Calculated properties

Compound, Symmetry, System, Method, Remark, Mean atomic volume [A^3/atom], measured
Pt2Mo-type MoNi2, Immm, -, PET-OMAD-S (machine-learned potential), -, 11.9, -
CuHg2GaS4, I-4, -, LDA, -, 21.0, -
KNbS2, P63/mmc, -, r²SCAN, -, 20.2, volume = 19.65 Å³/atom (diffraction)
PdInSb, P4/nmm, -, MACE-MPA-0 (machine-learned potential), -, 23.5, -
BaSrBiF, P4/nmm, -, LDA, -, 30.3, -
InCuHfSe3, Cmcm, -, PBEsol, -, 21.9, -
CuInPd, P21/m, -, PBEsol, -, 15.3, -
Li2PbGeCl6, R3, -, PBEsol, -, 23.3, -
InGa2AlP2As2, Cm, -, r²SCAN, -, 22.8, -
CaPt2GaSi, I4mm, -, PBEsol, -, 17.5, -
GaAlN2, Pmmn, -, PBEsol, -, 8.8, -
FeTaO4, I-4m2, (001) plane strained biaxially by -3.6%, r²SCAN, -, 12.1, -
Sn4Se3Te, Pmmm, -, PBEsol, -, 27.5, -
Rh2NiCu4, I4/mmm, -, PBEsol, -, 13.3, -
Ti3CuZn2, P4/mmm, -, HSE06, -, 15.2, -
Ta3Ir5, Amm2, under 6 GPa, r²SCAN, -, 15.1, -
Cd5MgS4Te2, Pmm2, -, PET-OMAD-S (machine-learned potential), -, 27.3, -
GaO, Immm, +4.5% biaxial strain in the (001) plane, GFN1-xTB (tight binding), doubtful: it relaxed to a cell whose proportions differ from the given one's by over 8%, 15.5, -
InAlPAs, Pmm2, uniaxial strain ε = +1.5% along [001], rMS-RPBEl, -, 24.8, -
HgCdSSe, Pmm2, -, r²SCAN, -, 27.5, -
Cu3Ag, P-6m2, -, PBEsol, -, 12.9, -
CSi2, P2/m, -, PET-MAD-S 1.6 (machine-learned potential), -, 12.8, -
SrCaPt3Zn, R3m, under 10 GPa, r²SCAN, -, 17.8, -
MnCo2InGa2, I4/mmm, -, r²SCAN, doubtful, 13.8, -
Ba4RhAsBrCl, P2/m, -, r²SCAN, -, 36.0, -
Mg2C3, C2/m, -, optPBE-vdW, -, 11.0, -
HgSbO2I, P21/m, -, LDA, -, 21.2, -
InGa3AsSb3, Cm, under 1.5 GPa, PET-MAD-S 1.6 (machine-learned potential), -, 22.9, -
In2SeS, R3m, -, PET-MAD-S 1.6+D3(BJ) (machine-learned potential), -, 27.6, -
gamma-InSe, R3m, (0001) plane strained biaxially by -3%, rev-vdW-DF2, -, 28.7, -
cubic BAs, F-43m, uniaxial strain ε = +1.5% along [001], GFN1-xTB (tight binding), -, 13.2, unstrained BAs (F-43m): volume = 13.63 Å³/atom (diffraction)
NiCuAl, Imm2, -, PBEsol, -, 11.7, -